Compound	Symmetry	System	Theory	Remark	Result	experiment
fluorite-type CoSi2	Fm-3m	-	r2SCAN0	-	volume 12.2 Å^3/atom	volume = 12.87 Å³/atom (diffraction)
monoclinic V3LiO8	P21/m	-	r2SCANh	-	highest zone-center phonon frequency with LO-TO splitting 1097 cm⁻¹	-
NaAlGe	P4/nmm	-	PBE0	-	a-axis length 4.158 angstrom; c-axis lattice parameter 7.369 angstrom	a = 4.163, c = 7.415 Å (anti-PbFCl type, tetragonal, XRD)
monoclinic Mo10K3O30	C2/m	-	B3LYP	-	net magnetization 0.00 μB per atom	-
alpha-AlCe3	-	-	vdW-DF-cx	-	ΔEf -0.12 eV atom⁻¹	formation enthalpy = -22 kcal/mol (298 K)
1T-VSe2	-	-	PBE0	-	computed min. direct gap 1.52 eV	-
A15 IrNb3	-	-	r2SCAN+rVV10, corrected for spin-orbit coupling	-	ΔEf -0.49 eV atom⁻¹	-
chalcopyrite AlCuS2	-	-	PBE	-	computed bandgap 1.64 eV	band gap = 3.45 eV
tetragonal Ag5CsTe3	P42/mnm	-	HSE06	-	computed bandgap 0.73 eV	-
tetragonal LaB4	P4/mbm	-	vdW-DF3-opt2	-	ΔEf -0.59 eV atom⁻¹	-
beta-ThSi2	-	-	HSE06	-	volume 20.2 Å^3/atom	volume = 19.35 Å³/atom (diffraction)
alpha-Al2SrO4	-	-	revPBE	-	ΔEf -2.90 eV atom⁻¹	formation enthalpy = -2325 kJ/mol (298 K, Barin's thermochemical tables)
orthorhombic WBi2O6	Pca21	-	LAK	-	volume 14.6 Å^3/atom	volume = 13.55 Å³/atom (diffraction)
cubic PbMg2	Fm-3m	-	rev-vdW-DF2	-	ΔEf -0.09 eV atom⁻¹	formation enthalpy = -52.72 kJ/mol (antifluorite, 300 K)
rutile SnO2	-	-	PBE	-	isotropic modulus of rigidity 84.5 GPa; polycrystalline elastic modulus E 218 GPa; orientation-averaged Poisson's ratio 0.289; single-crystal elastic constant C11 210 GPa; single-crystal elastic constant C12 140 GPa; single-crystal elastic constant C13 128 GPa	shear modulus = 98 GPa (polycrystal, ultrasonic), Young's modulus = 262 GPa (single crystal, Voigt-Reuss-Hill average of ultrasonic elastic constants), Poisson's ratio = 0.29 (single crystal, Voigt-Reuss-Hill average of ultrasonic elastic constants), C11 = 261.7 GPa (single crystal), C12 = 177 GPa (single crystal, ultrasonic pulse superposition), C13 = 155.5 GPa (single crystal)
Cr5B3	I4/mcm	-	r2SCAN	-	volume 9.0 Å^3/atom	volume = 9.91 Å³/atom (diffraction)
cubic NbN	-	-	PET-MAD (a learned potential that was trained on r2SCAN), at its own relaxed structure and not DFT's	-	ΔEf -1.10 eV atom⁻¹	NbN (phase not stated): formation enthalpy = -236.4 kJ/mol (298.15 K)
monoclinic InSb2S4Cl	C2/m	at the r2SCAN+rVV10 geometry	r2SCAN+rVV10 with independent particles and HSE06's gap, where absorption reaches 1 per μm	by direct transitions alone, 0.08 eV above the indirect gap	computed Eg^opt 2.28 eV	band gap = 1.8 eV (UV-vis diffuse reflectance)
monoclinic AuRbCl4	C2/c	at the r2SCAN+rVV10 geometry	DD-r2SCANH with spin-orbit coupling	-	computed bandgap 4.41 eV	optical gap = 2.37 eV (layered ABX4 type, monoclinic, powder absorption spectroscopy)
hexagonal Ta3Ba4LiO12	P63mc	-	PBE0	of the electrons alone, at long wavelengths	refraction index 2.02; Δn 0.0586	-
orthorhombic NiTa2S5	Cmcm	-	r2SCAN0	-	volume 20.7 Å^3/atom	-
α-KHF2	I4/mcm	-	BEEF-vdW	without LO-TO splitting	maximum zone-center phonon frequency (no LO-TO splitting) 1286 cm⁻¹	highest zone-centre phonon = 1450 cm⁻¹ (infrared absorption between 90 and 293 K)
α-MnSO4	-	-	PBEsol	-	a-axis length 5.280 angstrom; unit cell dimension b 8.073 angstrom; c-axis lattice parameter 6.750 angstrom	a = 5.267, b = 8.046, c = 6.848 Å (diffraction, on the paper's own axes)
orthorhombic Sn3ZnCs2Se8	P212121	-	r2SCAN	-	volume 34.3 Å^3/atom	volume = 32.44 Å³/atom (293 K, diffraction)